Q: What does r2SCAN+U+rVV10 give for Li3MoCl6 (#157)?
A: The V/N is 22.0 Å^3/atom.

In experiments on MnUO4 (Imma), the volume is 13.06 Å³/atom (diffraction).
Task: estimate the r2SCAN+rVV10 result for manganese uranate (#74).
Answer: V/N 12.5 Å^3/atom

Task: estimate the PBE result for SrTc2P2 (I4/mmm).
Answer: V/N 18.7 Å^3/atom

Q: What does PBE give for LiCaCl3 (#36)?
A: The V/N is 26.0 Å^3/atom.

Q: What does r2SCAN+U give for NaBaVO4 (P-1)?
A: The V/N is 15.5 Å^3/atom.

Task: estimate the r2SCAN+rVV10 result for Rb3Y2Cl9 (#150).
Answer: V/N 30.3 Å^3/atom

As measured, K3VO4 (I-42m) has a volume of 17.82 Å³/atom (diffraction).
Q: What does r²SCAN give for potassium orthovanadate (#121)?
A: The V/N is 18.5 Å^3/atom.

Task: estimate the PBE result for EuMgAg (Pnma).
Answer: V/N 26.4 Å^3/atom